According to DFT-PBEsol, Co4PtPdNi2 in No. 65 (P = 10 GPa) has an average volume per atom of 11.2 Å³ per atom. According to DFT-PBEsol, Cd4SSe2Te in P-4m2 (+0.5% uniaxial strain along [001]) has an average volume per atom of 28.7 Å³ per atom. At the CHGNet 0.3.0 (machine-learned potential) level, CdAg3 in No. 194 (under biaxial strain of -1.5% in the (0001) plane) shows an average volume per atom of 18.5 Å³ per atom. According to HSE03, Ti3Pd5 in No. 123 (uniaxial strain ∥ [100]: -1.2%) has an average volume per atom of 15.3 Å³ per atom. According to TM, TaCrAl6 in No. 123 has an average volume per atom of 14.8 Å³ per atom. At the BEEF-vdW level, Pt3Cu3Ga2 in No. 47 shows an average volume per atom of 14.3 Å³ per atom. In experiments on CdO (Fm-3m), the volume is 12.94 Å³/atom (diffraction). At the LDA+U level, rocksalt cadmium monoxide shows an average volume per atom of 12.6 Å³ per atom. At the PET-OMat-S (machine-learned potential) level, FeCo2Ni2Pt in No. 38 (ordered Amm2 structure with 57% unlike-atom pairs) shows an average volume per atom of 11.9 Å³ per atom.